Calculated properties

crystal  symmetry  system  measured  theory  remark  volume [Å³/atom]
PbVCO  P3m1, trigonal  -  -  DFT (PBEsol)  -  15.6
MoV3O8  C2/m, monoclinic  -  -  SevenNet-l3i5 (machine-learned potential)  -  10.9
NaAuC2N2  R-3, rhombohedral  at 10 GPa  -  SevenNet-l3i5 (machine-learned potential)  -  13.9
SiGe  Pm, monoclinic  -  -  Tersoff (force field)  -  21.3
cubic VO  -  +1.5% biaxial strain in the (110) plane  unstrained VO (Fm-3m): volume 8.57 Å³/atom (diffraction)  MACE-MPA-0 (machine-learned potential)  -  11.2
GeSiO4  P21/c  +1.5% uniaxial strain along [001]  -  PET-MAD-S 1.6+D3(BJ) (machine-learned potential)  -  8.5
InGaO3  R32, rhombohedral  -  InGaO3 (P63/mmc): volume 11.42 Å³/atom (diffraction)  PET-OMAD-S (machine-learned potential)  -  11.2
Bi3SbTe6  Pm, monoclinic  -  -  GFN1-xTB (tight binding)  -  30.3
CuPd5P2As2  Fmm2, orthorhombic  +1.2% biaxial strain in the (010) plane  -  PET-OMat-S (machine-learned potential)  -  18.2
MgFeO3  R-3  +2% biaxial strain in the (0001) plane  -  DFT (PBE)  -  10.0
2H-CuGaO2  P63/mmc, hexagonal  -  CuGaO2 (R-3m): volume 11.32 Å³/atom (diffraction)  DFT (PBEsol)  -  10.9
Mo2SSe3  P-6m2, hexagonal  +0.75% biaxial strain in the (0001) plane  -  PET-MAD-S 1.6+D3(BJ) (machine-learned potential)  -  20.2
sphalerite (ZnS)  -  -1.6% uniaxial strain along [001]  unstrained ZnS (F-43m): volume 19.78 Å³/atom (diffraction)  DFT (PBEsol)  -  19.1
CoP  Fm-3m, cubic  -  CoP (Pnma): volume 11.66 Å³/atom (diffraction)  r2SCAN meta-GGA  -  12.2
wurtzite ZnO  -  -  volume 11.90 Å³/atom (293 K, diffraction)  PBEsol+D3(BJ)  -  11.6
Sc4InN5  R-3m, rhombohedral  +0.8% biaxial strain in the (0001) plane  -  BLYP  -  12.4
Si2CGe  I-42d  +2% biaxial strain in the (001) plane  -  DFT (PBEsol)  -  15.1
Fe2Ni  P-3m1, trigonal  +0.75% biaxial strain in the (10-10) plane  -  DFT (PBEsol)  -  11.0
AlI3O9  P63, hexagonal  -  -  r2SCAN meta-GGA  -  14.2
In2SeS  P-6m2  P-6m2 order with 33% unlike pairs  -  r2SCAN+D3(BJ)-ATM  -  28.2
Ga5P4As  R3m, rhombohedral  at 0.5 GPa  -  GFN1-xTB (tight binding)  -  22.6
body-centered cubic Au  -  -  Au (Fm-3m): volume 16.96 Å³/atom (diffraction)  DFT-LDA  doubtful  16.9
Sb2Os2O7  Fd-3m  -  -  SevenNet-0 (machine-learned potential)  -  12.2
Pd2Ni2GeSi3  Pm, monoclinic  -  -  DFT (PBE)  -  14.1
AsGa2AlSb4  P-4m2, tetragonal  -  -  DFT-LDA  -  29.4
Sr2CuS3  P-6  -  -  PET-OMat-S (machine-learned potential)  -  31.2
BaLi2  P6/mmm, hexagonal  -  -  PET-OMat-S (machine-learned potential)  -  37.5
AuGaBi2  P4/mmm, tetragonal  -  -  DFT (PBEsol)  -  23.7
LaScY2O6  R3, rhombohedral  -  -  DFT (PBE)  -  14.7
IrCu  Pm-3m, cubic  -  -  DFT (PBEsol)  -  12.7
FeCo6Pt  P4/mmm, tetragonal  +1.5% biaxial strain in the (110) plane  -  DFT (PBEsol)  -  11.5
Ba2SbNbO6  P4/mmm, tetragonal  -  -  DFT (PBEsol)  -  14.8